Simulation summary

Q: What does DFT-LDA give for MnCrGa2 (space group Fm-3m)?
A: The density of states within about 0.2 eV of the Fermi energy is 0.737 states/eV per atom, the ⟨vF⟩ is 3.199 10⁵ m/s, the spin polarization near the Fermi level is -53.37 % and the maximum atom-resolved spin moment is 2.000 μB.

Task: estimate the DFT (PBEsol) result for ZnHgSTe (space group R3m) (on the lattice of CdHgSTe).
Answer: average nearest-neighbour interatomic distance 2.531 Å and average distance from the Zn site to its 4 nearest neighbors 2.622 Å

Task: estimate the DFT (PBE) result for Fe6ZnGe (space group #10).
Answer: formation energy per atom 0.05 eV atom⁻¹

Q: What does optB88-vdW give for Hf3Zr2N5 (space group #12) (-1.6% uniaxial deformation along [001]) (remark: doubtful: it includes the strain energy of another functional's geometry)?
A: The elastic strain energy is 6.185 meV atom⁻¹.

Q: What does PBE+D3 give for AlBAs2 (space group #156)?
A: The calculated band-gap energy is 0.24 eV.

Q: What does rVV10 give for PtAu3Sn4 (space group P2/m)?
A: The density of states within about 0.2 eV of the Fermi energy is 0.345 states/eV per atom.

Task: estimate the r2SCAN meta-GGA result for SbNbO4 (space group #65) (under 4 GPa pressure).
Answer: calculated band-gap energy 0.31 eV
Experiment gives SbNbO4 (Pna21) at ambient pressure a band gap of 3.12 eV (powder).

Task: estimate the PBE0@PBE result for PbGeO2 (space group #99).
Answer: calculated band-gap energy 2.32 eV

Task: estimate the DFT (PBEsol) result for Ti3Mo3C4Si2 (space group P3m1) (on the lattice of Ti3Ta3C4Si2).
Answer: density of states within about 0.4 eV of the Fermi energy 0.525 states/eV per atom

Q: What does HSE06@PBE give for Al4PAsSb2 (space group Cm) (+2% biaxial strain in the (100) plane)?
A: The calculated band-gap energy is 0.94 eV.

Task: estimate the DFT-LDA result for VAg3 (space group Pm-3m).
Answer: density of states within about 0.2 eV of the Fermi energy 0.772 states/eV per atom, ⟨vF⟩ 3.255 10⁵ m/s, spin polarization near the Fermi level 32.66 % and maximum atom-resolved spin moment 2.623 μB

Task: estimate the PET-OMat-S+D3(BJ) (machine-learned potential) result for wurtzite CdTe (space group P63mc).
Answer: average volume per atom 34.7 A^3/atom
When CdTe (F-43m) is measured, the volume is 34.01 Å³/atom (diffraction).

Task: estimate the revPBE result for RuNiAl2 (space group #123).
Answer: density of states within about 0.2 eV of the Fermi energy 0.344 states/eV per atom and ⟨vF⟩ 5.329 10⁵ m/s

Q: What does DFT (PBE) give for wurtzite indium(III) arsenide (-4.5% biaxial strain parallel to (0001)) (remark: without LO-TO splitting)?
A: The highest optical phonon frequency at Γ is 219 cm⁻¹.
In experiments on InAs (P63mc), the highest zone-centre phonon is 217.2 cm⁻¹ (nanostructure, 78 K, Raman scattering).

Task: estimate the rev-vdW-DF2 result for PbZnO2 (space group #51).
Answer: formation energy per atom -1.19 eV atom⁻¹

Q: What does DFT (PBE) give for Ru2CoNiSi8 (space group #12) (+1% biaxial strain parallel to (001))?
A: The d_max from Si to its first coordination shell is 2.920 Å and the strain perpendicular to the (001) plane is -1.046 %.